FrSbPo$_{2}$ (R$\bar{3}$m) by r2SCAN+rVV10 -> net magnetic moment 0.00 μB per atom
Y2Se3 (Fddd) by r2SCAN -> bulk modulus 44 GPa
titanium cobalt beryllium germanide (TiCoBe$_{2}$Ge) (I4/mmm) by r2SCAN -> volume 11.5 Å³ per atom
lithium gold oxide (Li$_{3}$AuO$_{2}$) (Ibam) by r2SCAN -> density 6.57 g/cm³, energy above competing phases 112 meV/atom, cohesive energy 3.78 eV/atom
LiTaO3 (R-3c) by r2SCAN -> bulk modulus 165 GPa [measured: LiTaO3 (R3c): bulk modulus = 124.6 GPa (single crystal, 298 K, constant E, Reuss value from measured single-crystal elastic constants)]
ordered ZrSe$_{1.5}$S$_{0.5}$ (P$\bar{3}$m1) by HSE06 -> calculated least direct gap 1.25 eV
magnesium manganese oxide (MgMn$_{19}$O$_{20}$) (C2/m) by r2SCAN+U -> volume 10.9 Å³ per atom
magnesium nickel hydride (MgNiH$_{4}$) (Cmcm) by r2SCAN -> formation energy -0.14 eV per atom
C15 GdFe2 (Fd-3m) by PBE -> density 9.17 g/cm³, energy above competing phases -16 meV/atom, cohesive energy 4.57 eV/atom, states at Fermi level 1.38 per eV per atom
Mg$_{4}$AlSbTe$_{4}$ (R3m) by r2SCAN -> volume 32.9 Å³ per atom
magnesium beryllium telluride (MgBeTe$_{2}$) (I$\bar{4}$2d) by r2SCAN+rVV10 -> net magnetic moment 0.00 μB per atom
zirconium tin oxide (ZrSn$_{2}$O$_{6}$) (P4$_{2}$/mnm) by r2SCAN+rVV10 -> net magnetic moment 0.00 μB per atom
titanium vanadium fluoride (TiVF$_{6}$) (P312), transition: Curie by r2SCAN+U fit to orders, Monte Carlo -> Curie temperature by the fit to orders 95 K
radium strontium bismuth oxide (Ra$_{4}$Sr$_{2}$Bi$_{2}$O$_{11}$) (I4/mmm) by r2SCAN -> volume 18.3 Å³ per atom
BaCoSi$_{2}$O$_{6}$ (Fdd2) by r2SCAN+U -> volume 16.0 Å³ per atom
gadolinium monophosphide (GdP) (Fm$\bar{3}$m) by r2SCAN -> bulk modulus 85 GPa
barium rhodium boride (BaRh$_{4}$B$_{4}$) (P4$_{2}$/n) by PBE -> calculated band gap 0.00 eV
K$_{3}$La(O$_{2}$)$_{3}$ (P6$_{3}$/mmc), no spin by r2SCAN -> formation energy -1.52 eV per atom
MnFe2VO6 (R3) by r2SCAN -> volume 10.0 Å³ per atom
intermetallic TmAu$_{3}$ (Pmmn) by r2SCAN -> formation energy -0.78 eV per atom
ordered Ba$_{0.5}$Sr$_{0.5}$O (P$\bar{6}$m2) by HSEsol -> volume 18.0 Å³ per atom
strontium nitride iodide (Sr$_{2}$NI) (R$\bar{3}$m) by r2SCAN -> calculated least direct gap 2.27 eV
sodium calcium chromium fluoride (NaCaCrF$_{6}$) (P$\bar{3}$1c) by PBEsol -> formation energy -3.11 eV per atom
BaAgF4 (Cmc21) by r2SCAN -> net magnetic moment 0.00 μB per atom
Rb3Ca2Br6F (I4/mmm) by r2SCAN+rVV10 -> net magnetic moment 0.00 μB per atom
vanadium rhenium boride (VReB$_{3}$) (Cmcm) by PBE -> bulk modulus 311 GPa
YPdGe (Imm2) by r2SCAN -> density 7.60 g/cm³, energy above competing phases 23 meV/atom, cohesive energy 5.06 eV/atom, states at Fermi level 0.59 per eV per atom
beta-manganese(IV) oxide by r2SCAN -> largest atomic moment 2.39 μB, magnetisation 0.00 T, lead of parallel spins over the best other order -59 meV per magnetic atom [measured: ordered moment = 2.34 μB (rutile, for Mn, neutron scattering)]
Ti2Fe3Al (P63/mmc) by r2SCAN -> shear modulus 85 GPa, Young's modulus 213 GPa
cesium iron tin sulfide (CsFeSnS$_{4}$) (Cm) by r2SCAN+rVV10 -> net magnetic moment 0.00 μB per atom
LiPbF3 (R3c) by HSE06 -> calculated least direct gap 5.57 eV
Y$_{2}$CF$_{2}$ (P$\bar{3}$m1) by r2SCAN -> volume 14.7 Å³ per atom